Computed values

Mn5Fe2Co3 [P4/mmm, #123], under biaxial strain of +1% in the (100) plane
functional: DFT (PBEsol)
remark: doubtful: the average over energy may be far from the value at the Fermi level itself, and can even change the other way
electronic density of states near the Fermi level (within about 0.2 eV): 0.971 states/eV per atom

tungsten semicarbide [P-31m, #162], under biaxial strain of +1% in the (11-20) plane
functional: DFT (PBEsol)
electronic density of states near the Fermi level (within about 0.2 eV): 0.582 states/eV per atom
strain energy per atom: 4.552 meV atom⁻¹
⟨σ_∥⟩ (tension positive): 6.111 GPa

PdNiAu6 [I4/mmm, #139]
functional: DFT-LDA
electronic density of states near the Fermi level (within about 0.2 eV): 0.504 states/eV per atom

MnCr2SiSe6 [R3, #146], under biaxial strain of -1% in the (0001) plane
functional: DFT-LDA
electronic density of states near the Fermi level (within about 0.2 eV): 0.365 states/eV per atom
spin polarisation in the vicinity of the Fermi level: 28.34 %
maximum site-projected spin moment: 4.165 μB

Ta4W5 [I4/mmm, #139]
functional: DFT-LDA
electronic density of states near the Fermi level (within about 0.2 eV): 0.522 states/eV per atom

Pt2AgCu3 [P4/mmm, #123]
functional: r²SCAN+rVV10
electronic density of states near the Fermi level (within about 0.2 eV): 0.447 states/eV per atom

MnCr4Ir4 [Imm2]
functional: DFT (PBEsol)
remark: not the ground state
electronic density of states near the Fermi level (within about 0.2 eV): 1.180 states/eV per atom
spin polarisation in the vicinity of the Fermi level: -5.07 %
maximum site-projected spin moment: 1.711 μB

Ni2VSi [Pmc21]
functional: DFT-LDA
electronic density of states near the Fermi level (within about 0.2 eV): 0.743 states/eV per atom

Fe3Sn2 [R-3m, #166], pressurized to 1.5 GPa
functional: r2SCAN meta-GGA
electronic density of states near the Fermi level (within about 0.2 eV): 0.473 states/eV per atom
spin polarisation in the vicinity of the Fermi level: -17.47 %
maximum site-projected spin moment: 2.445 μB
measured: Fe3Sn2 (R-3m) at ambient pressure: ordered moment = 2.1 μB (single crystal, for Fe, 5 K, saturation magnetization per Fe)

BaCrS2 [P4/nmm, #129], under biaxial strain of +1.5% in the (001) plane
functional: TM
electronic density of states near the Fermi level (within about 0.2 eV): 0.162 states/eV per atom
spin polarisation in the vicinity of the Fermi level: 84.01 %
maximum site-projected spin moment: 3.530 μB
strain energy per atom: 4.982 meV atom⁻¹
⟨σ_∥⟩ (tension positive): 2.236 GPa

Fe2In3 [P-3m1, #164]
functional: DFT (PBEsol)
electronic density of states near the Fermi level (within about 0.2 eV): 0.558 states/eV per atom
spin polarisation in the vicinity of the Fermi level: -48.51 %
Hill shear modulus: 32.29 GPa
isotropic Young's modulus in the Voigt–Reuss–Hill (VRH) scheme: 86.83 GPa
stiffness matrix element C11: 134.5 GPa
stiffness matrix element C12: 101.8 GPa

FePt3Mg2 [P4/mmm]
functional: DFT-LDA
electronic density of states near the Fermi level (within about 0.2 eV): 0.898 states/eV per atom
spin polarisation in the vicinity of the Fermi level: -64.53 %
maximum site-projected spin moment: 3.033 μB

RuCuAl4 [C2/m], -3% uniaxial strain along [100]
functional: r2SCAN meta-GGA
electronic density of states near the Fermi level (within about 0.2 eV): 0.188 states/eV per atom
strain energy per atom: 9.227 meV atom⁻¹
stress along the uniaxial loading direction (positive for tension): -7.086 GPa

Rh2Co3 [Fmmm, #69], pressurized to 5 GPa
functional: WC
electronic density of states near the Fermi level (within about 0.2 eV): 1.569 states/eV per atom
spin polarisation in the vicinity of the Fermi level: -50.30 %
maximum site-projected spin moment: 1.786 μB

Sc2Ru6B [Fm-3m, #225]
functional: r²SCAN-L
electronic density of states near the Fermi level (within about 0.2 eV): 1.281 states/eV per atom

Pt7Pb [Fm-3m, #225]
functional: SCAN
electronic density of states near the Fermi level (within about 0.2 eV): 1.043 states/eV per atom

Al4Ni3Ag [P-4m2, #115], +1.6% strain applied along the [001] axis
functional: r2SCAN meta-GGA
electronic density of states near the Fermi level (within about 0.2 eV): 0.318 states/eV per atom
strain energy per atom: 1.679 meV atom⁻¹
stress along the uniaxial loading direction (positive for tension): 2.566 GPa

Zr2FeCo [P4/mmm, #123]
functional: SCAN
electronic density of states near the Fermi level (within about 0.2 eV): 0.482 states/eV per atom
mean Fermi velocity ⟨v_F⟩: 5.341 10⁵ m/s
spin polarisation in the vicinity of the Fermi level: 40.61 %
maximum site-projected spin moment: 1.312 μB

ZrTiPd2Si4 [Pm, #6], under biaxial strain of +1.5% in the (001) plane
functional: DFT (PBEsol)
electronic density of states near the Fermi level (within about 0.2 eV): 0.405 states/eV per atom
strain energy per atom: 3.681 meV atom⁻¹
⟨σ_∥⟩ (tension positive): 2.643 GPa

LaNi2AsN [Cmcm, #63], [001], [010] shear strain component = +3%
functional: r2SCAN meta-GGA
electronic density of states near the Fermi level (within about 0.2 eV): 0.665 states/eV per atom
strain energy per atom: 3.037 meV atom⁻¹
shear stress: 2.217 GPa

Zr2IrRh3 [R-3m, #166]
functional: LDA (VWN)
electronic density of states near the Fermi level (within about 0.2 eV): 1.045 states/eV per atom

Pd5ZnSb [P4/mmm, #123]
functional: BEEF-vdW
remark: doubtful
electronic density of states near the Fermi level (within about 0.2 eV): 0.415 states/eV per atom

Nb7Ru [Im-3m], +3% uniaxial strain along [001]
functional: HSE06 hybrid DFT
electronic density of states near the Fermi level (within about 0.2 eV): 0.898 states/eV per atom
strain energy per atom: 9.151 meV atom⁻¹
stress along the uniaxial loading direction (positive for tension): 6.245 GPa

HfPd2In [P4/mmm]
functional: MS-B86bl
electronic density of states near the Fermi level (within about 0.2 eV): 0.480 states/eV per atom
mean Fermi velocity ⟨v_F⟩: 4.329 10⁵ m/s

InB4P2As3 [Imm2, #44]
functional: OFR2
electronic density of states near the Fermi level (within about 0.2 eV): 0.100 states/eV per atom

ZrTiTa2N4 [Pmm2], +1% biaxial strain in the (001) plane
functional: DFT (PBEsol)
electronic density of states near the Fermi level (within about 0.2 eV): 0.355 states/eV per atom
strain energy per atom: 4.057 meV atom⁻¹
⟨σ_∥⟩ (tension positive): 6.369 GPa

CaAuBi [P6_3mc, #186], under biaxial strain of +3% in the (0001) plane
functional: optB86b-vdW
electronic density of states near the Fermi level (within about 0.2 eV): 0.163 states/eV per atom
strain energy per atom: 18.33 meV atom⁻¹
⟨σ_∥⟩ (tension positive): 3.549 GPa

Sc2Te2S [R-3m, #166]
functional: DFT-LDA
electronic density of states near the Fermi level (within about 0.2 eV): 0.120 states/eV per atom

Cu7Sb [Fm-3m, #225]
functional: DFT (PBEsol)
electronic density of states near the Fermi level (within about 0.2 eV): 0.343 states/eV per atom

LuZrSi2 [Amm2, #38]
functional: DFT-LDA
electronic density of states near the Fermi level (within about 0.2 eV): 0.432 states/eV per atom
mean Fermi velocity ⟨v_F⟩: 3.906 10⁵ m/s

Y3Te2Se2 [C2/m]
functional: DFT (PBEsol)
electronic density of states near the Fermi level (within about 0.2 eV): 0.273 states/eV per atom
Hill shear modulus: 30.01 GPa
isotropic Young's modulus in the Voigt–Reuss–Hill (VRH) scheme: 74.65 GPa
Poisson's ratio (Voigt–Reuss–Hill average): 0.244
longitudinal acoustic velocity (polycrystalline average): 3.942 km/s
S-wave velocity of the polycrystalline material: 2.294 km/s

MgIr2Sn2 [P4/nmm, #129]
functional: OFR2
remark: doubtful
electronic density of states near the Fermi level (within about 0.2 eV): 0.294 states/eV per atom